DFT results

formula & symmetry & system & method & remark & result & expt. \\
\hline
Pt$_2$TiZrSi$_4$ & Pm & +1.5% equibiaxial strain in (010), other strain components zero & DFT-PBE & - & electronic density of states near the Fermi level (within about 0.2 eV) 0.368 states/eV per atom; E$_{strain}$ 6.311 meV/atom; avg. in-plane stress (+ = tension) 4.510 GPa & - \\
Bi$_3$SbTe$_6$ & Pm & -2.4% axial strain in the [100] direction & DFT-HSE06 & - & calculated E$_g$ 0.72 eV & - \\
rhombohedral Bi2Se3 & R-3m & at 6 GPa & GFN1-xTB (tight binding) & - & volume per atom 23.7 Å³ per atom & Bi2Se3 (R-3m) at ambient pressure: volume 28.38 Å³/atom (diffraction) \\
SnGeSi$_2$O$_8$ & Pmmm & - & PW91 & - & effective mass of electrons 0.31 mₑ & - \\
HfZrCN & Cm & - & rev-vdW-DF2 & - & electronic density of states near the Fermi level (within about 0.2 eV) 0.242 states/eV per atom & - \\
SiZrSnS$_6$ & P3m1 & - & DFT-PBE & - & volume per atom 20.3 Å³ per atom & - \\
ordered Ta$_{0.2}$Nb$_{0.8}$N & Amm2 & biaxially strained by +1.5% in the (001) plane & DFT-r2SCAN & - & lattice constant a 2.922 Å; b-axis lattice constant 2.995 Å; lattice parameter c 25.34 Å; calculated density 9.322 g/cm3; ⟨d$_{NN}$⟩ 2.235 Å; shortest N–neighbor distance in the first coordination shell 2.214 Å & - \\
VTi$_3$S$_8$ & P2/m & cell parameters taken from Hf$_3$VS$_8$ & PBE+D3(BJ) & - & ⟨d$_{NN}$⟩ 2.443 Å; average Ti-site bond length (6 nearest neighbors) 2.456 Å & - \\
Ni6SiS2 & I4mm & - & PET-OMat-S (machine-learned potential) & without LO-TO splitting & highest phonon wavenumber at q = 0 (without LO–TO splitting) 442 cm⁻¹ & - \\
LaLuAl2O6 & Pm & - & DFT-PBEsol & - & calculated smallest direct gap 2.307 eV & - \\
Mg3Cd & Pm-3m & - & r²SCAN+rVV10 & - & electronic density of states near the Fermi level (within about 0.2 eV) 0.377 states/eV per atom; mean carrier speed at the Fermi energy 10.95 10⁵ m/s; Hill shear modulus 18.01 GPa; VRH-averaged elastic modulus E 47.67 GPa; C11 58.14 GPa; C12 38.42 GPa & - \\
MgZnAl4O8 & Cm & -0.75% biaxial strain in the (001) plane & PBE+D3 & - & calculated smallest direct gap 3.482 eV & - \\